Simulation summary

| Formula | Symmetry | System | Method | Result | observed |
|---|---|---|---|---|---|
| rhombohedral HgB2S4 | R-3 | - | r2SCAN+rVV10 | average volume per atom 24.1 Å³ per atom | - |
| orthorhombic BaCO3 | Pnma | - | DD-r2SCANH with spin-orbit coupling | theoretical bandgap energy 8.55 eV | - |
| orthorhombic In3Ni2Co | Cmmm | - | r²SCAN | average volume per atom 17.4 Å³ per atom | - |
| orthorhombic InLi3Rb2Te4 | C222 | - | GGA-PBE | average volume per atom 33.0 Å³ per atom | - |
| hexagonal Pt2NdB | P6222 | - | GGA-PBE | E_form -0.93 eV atom⁻¹ | - |
| TaCo2Be | Fm-3m | - | r²SCAN | net magnetic moment μ 0.00 μB/atom | - |
| tetragonal Sm2SbN | P4/nmm | - | r²SCAN | average volume per atom 24.4 Å³ per atom | - |
| tetragonal Rb4TeBr2 | I4/mmm | - | HSE06 | theoretical bandgap energy 2.71 eV | - |
| tetragonal MgK3H5 | I4/mcm | - | r²SCAN | r2SCAN electronic dielectric constant 2.71 | - |
| tetragonal Pt2SeI2 | I-4m2 | - | optB86b-vdW | E_form -0.10 eV atom⁻¹ | - |
| Mn4Ni4SnAs3 | P-43m | - | r²SCAN | density 7.25 g/cc; E_coh per atom 3.97 eV atom⁻¹; DOS at the Fermi level 0.34 per eV per atom | - |
| Rb4Fe3Cl12 | R-3m | - | r2SCAN+U+rVV10 | largest site-resolved magnetic moment 4.00 μB; J_s 0.00 T; E(lowest non-FM order) − E(FM) -6 meV per magnetic atom | - |
| hexagonal Ti2Hf2C3S | P63/mmc | - | r²SCAN | density 8.63 g/cc; E_compound − E_competing phases 17 meV atom⁻¹; E_coh per atom 7.23 eV atom⁻¹; DOS at the Fermi level 0.30 per eV per atom | - |
| tetragonal TaIrSr2O6 | I4/m | - | HSE06 | theoretical smallest direct band-gap energy E_g,dir 3.01 eV | - |
| orthorhombic PbCaSr | Pnma | - | GLLB-SC | theoretical offset of the lowest direct bandgap above the fundamental bandgap with the GLLB-SC functional 0.00 eV | - |
| rhombohedral SnCu3S5 | R3m | - | r²SCAN | E_form -0.36 eV atom⁻¹ | - |
| Sb2S3 | Pnn2 | - | r2SCAN, on the structure from r2SCAN+rVV10, of the electrons alone | index of refraction computed with r²SCAN 2.876; r2SCAN birefringence 0.551 | Sb2S3 (Pnma): refractive index = 3.308 (at 1550 nm, crystalline state, ellipsometry); Sb2S3 (stibnite, Pnma): size of the birefringence = 0.61 (single crystal, at 610 nm, difference of two measured principal indices) |
| YScSe3 | R3c | - | r2SCAN+rVV10 | E_form -2.04 eV atom⁻¹ | - |
| tetragonal U2Co2Ni4O11 | I4/mmm | - | r2SCAN+U | E_form -2.06 eV atom⁻¹ | - |
| tetragonal Ti2CsAsTe2 | P4/mmm | - | r²SCAN | average volume per atom 31.4 Å³ per atom | - |
| Ca2Ir5B4 | Fmmm | - | GGA-PBE | density 11.66 g/cc; E_compound − E_competing phases 9 meV atom⁻¹; E_coh per atom 6.57 eV atom⁻¹; DOS at the Fermi level 0.39 per eV per atom | - |
| M'-TaYO4 | - | - | r²SCAN | theoretical bandgap energy 4.58 eV | optical gap = 5.1 eV (at an unstated temperature, from absorption and luminescence, on a powder) |
| tetragonal UO3 | P4/mbm | - | r²SCAN | density 6.53 g/cc; E_coh per atom 6.73 eV atom⁻¹ | UO3 (α): density = 8.34 g/cm³ (293 K) |
| LuPtSi | P-62m | - | r²SCAN | net magnetic moment μ 0.00 μB/atom | - |
| tetragonal V2LiO2F | I4/mmm | - | r2SCAN+rVV10 | E_form -2.48 eV atom⁻¹ | - |
| cubic Nb2Eu2O7 | Fd-3m | - | r²SCAN | net magnetic moment μ 1.27 μB/atom | - |
| tetragonal InW7Nb2 | P4/mmm | no spin | r²SCAN | theoretical bandgap energy 0.00 eV | - |
| TeOF2 | P21 | - | DD-r2SCANH with spin-orbit coupling | theoretical bandgap energy 7.28 eV | - |
| tetragonal ThBa2Se6 | I41/amd | no spin | r2SCAN+rVV10 | density 6.09 g/cc; E_coh per atom 4.80 eV atom⁻¹ | - |
| orthorhombic PbTl2O2 | Cmcm | - | r2SCAN+rVV10 | K_0 27 GPa | - |
| tetragonal VYbO4 | I41/amd | - | r²SCAN | largest site-resolved magnetic moment 0.96 μB; E(lowest non-FM order) − E(FM) 2 meV per magnetic atom | - |
| U3AsP3 | R3c | - | r²SCAN | energy released on reaction with ice 1.67 eV per molecule | - |